{"formula": "Co4PdPt3", "sg": "Cm, no. 8", "xc": "MS-B86bl", "calculated band gap [eV]": 0.00}
{"formula": "ordered SrRhGe0.5Si0.5", "sg": "P4mm, no. 99", "xc": "PBEsol+DMFT", "largest lasting moment of a d shell in the paramagnet [μB]": 0.027, "largest instantaneous moment of a d shell [μB]": 1.146, "mass enhancement of the quasiparticles": 1.024}
{"formula": "ordered Sn0.8Ge0.2S0.8Se0.2", "sg": "R3m, no. 160", "xc": "PET-OMat-S (machine-learned potential)", "volume [Å³/atom]": 25.1}
{"formula": "Co2Ni2SnU", "sg": "Imm2, no. 44", "xc": "HSE06 hybrid DFT", "remark": "doubtful: the average over energy may be far from the value at the Fermi level itself, and can even change the other way", "density of states within about 0.2 eV of the Fermi level [states/eV per atom]": 0.545}
{"formula": "magnesium gallium selenide", "sg": "P-42m, no. 111", "case": "in the MgIn2Se4 lattice", "xc": "DFT-LDA", "calculated smallest direct gap [eV]": 0.625, "measured": "unstrained MgGa2Se4 (defect chalcopyrite-like, tetragonal, I-4): band gap = 2.96 eV (powder, 300 K, UV-Vis-NIR diffuse reflectance)"}
{"formula": "Ti4MnSe8", "sg": "C2/m", "xc": "r2SCAN meta-GGA", "net moment [μB/atom]": 0.26}
{"formula": "Au6CuFe2", "sg": "C2/m, no. 12", "xc": "r2SCAN+SOC", "density of states within about 0.2 eV of the Fermi level [states/eV per atom]": 0.573, "largest spin moment on one atom [μB]": 3.291, "largest orbital moment on one atom, in size [μB]": 0.027}
{"formula": "ordered NiWSi1.5Ge0.5", "sg": "P4mm, no. 99", "case": "[100], [001] shear strain component = +3%", "xc": "r2SCAN+SOC", "density of states within about 0.2 eV of the Fermi level [states/eV per atom]": 0.681}
{"formula": "Co4GaU", "sg": "F-43m, no. 216", "xc": "HSE06 hybrid DFT", "volume [Å³/atom]": 12.6}
{"formula": "ordered AlAs0.75Sb0.25", "sg": "R3m, no. 160", "xc": "GFN1-xTB (tight binding)", "remark": "without LO-TO splitting", "top optical phonon [cm-1]": 403}
{"formula": "NbSnPtSe6", "sg": "R3", "case": "on the lattice of NbSnPtS6", "xc": "optB88-vdW", "density of states within about 0.2 eV of the Fermi level [states/eV per atom]": 0.489}
{"formula": "Cu3V", "sg": "Pmmn, no. 59", "xc": "OFR2", "density of states within about 0.2 eV of the Fermi level [states/eV per atom]": 0.533}
{"formula": "CoF6HgMn", "sg": "P4_2nm, no. 102", "xc": "PBE+U", "lattice constant a [Å]": 5.026, "lattice constant c [Å]": 10.24}
{"formula": "AlGaInP3", "sg": "P3m1, no. 156", "xc": "SCAN", "volume [Å³/atom]": 22.0}
{"formula": "Pd8Zr", "sg": "I4/mmm, no. 139", "xc": "r2SCAN meta-GGA", "energy of formation [eV/atom]": -0.45}
{"formula": "Al2Cu3Ti", "sg": "P6_3/mmc, no. 194", "xc": "HSE12+SOC", "calculated band gap [eV]": 0.00}
{"formula": "AlFeTl", "sg": "I4mm, no. 107", "xc": "HSE06 hybrid DFT", "net moment [μB/atom]": 0.82}
{"formula": "ordered Sb2S1.5SeTe0.5", "sg": "P3m1, no. 156", "xc": "r2SCAN+D3(BJ)", "remark": "doubtful: it includes the strain energy of another functional's geometry", "energy of formation [eV/atom]": -0.25}
{"formula": "Pt3S3Se7Ti2", "sg": "P3m1, no. 156", "case": "at 2 GPa", "xc": "HSE06+D3(BJ)", "calculated band gap [eV]": 0.00}
{"formula": "CoNi3", "sg": "P4/nmm", "xc": "r2SCAN meta-GGA", "lowest optical phonon at the zone centre (negative if imaginary) [cm⁻¹]": 89.32}
{"formula": "GeNi3RuSi3", "sg": "R3, no. 146", "xc": "MACE-MPA-0 (machine-learned potential)", "volume [Å³/atom]": 12.1}
{"formula": "CoFeNiPd", "sg": "P2/m, no. 10", "case": "(001)-plane biaxial strain: +1%, cell clamped out of plane", "xc": "LAK", "net moment [μB/atom]": 1.49, "measured": "unstrained CoFeNiPd (alloy, Fm-3m): saturation moment per atom = 1.453 μB (50 K, isothermal magnetization)"}
{"formula": "ordered RbTa0.5Nb0.5O3", "sg": "Imm2, no. 44", "xc": "MACE-MPA-0 (machine-learned potential)", "volume [Å³/atom]": 14.1}
{"formula": "Fe2RuNi2Cu", "sg": "C2", "case": "spins up-up-down", "xc": "DFT (PBEsol)", "calculated band gap [eV]": 0.00}